DFT results

Formula, Space group, Case, observed, Functional, Calculated VBM–CBM gap [eV]
LaYN2, P4/nmm, 4 + 4 superlattice, -, optB88-vdW, 0.00
SiP, -, "2D form, bilayer, parallel stacking, P over P", -, rVV10, 1.20
Fe2TiSi (iron titanium silicide), Fm-3m, -, "Fe2TiSi (full Heusler L2_1, Fm-3m): band gap 0.4 eV (film, 300 K, optical absorption)", hybrid DFT (HSE06), 1.96
AgIn3As2Se2, P-4m2, -, -, DFT (LDA), 0.00
TiMoS2TeSe, P3m1, 2/2 superlattice, -, DFT (LDA), 0.00
scheelite-type BaMoO4, -, -, "optical gap 4.47 eV (scheelite, powder, ball-milled 30 min at 850 rpm, crystallite size 27 nm, UV-Vis absorption)", BLYP+U, 4.55
NbSeTe, -, "2D form, parallel-stacked bilayer, Se on top of Nb", -, rev-vdW-DF2, 0.00
ordered Mg0.5Zn0.5SnSb2, I-4, 1/1 superlattice, -, evGW@r2SCAN, 0.75
C54 TiGe2, -, -, "band gap 0 eV (metallic, no gap)", DFT (LDA), 0.00
ordered Y2CSe0.5S0.5, R3m, 1/1 superlattice, -, SCAN, 0.63
intermetallic NbPt3, I4/mmm, -, -, DFT (LDA), 0.00
NbVC2, Pmmn, 4 + 4 superlattice, -, HISS, 0.00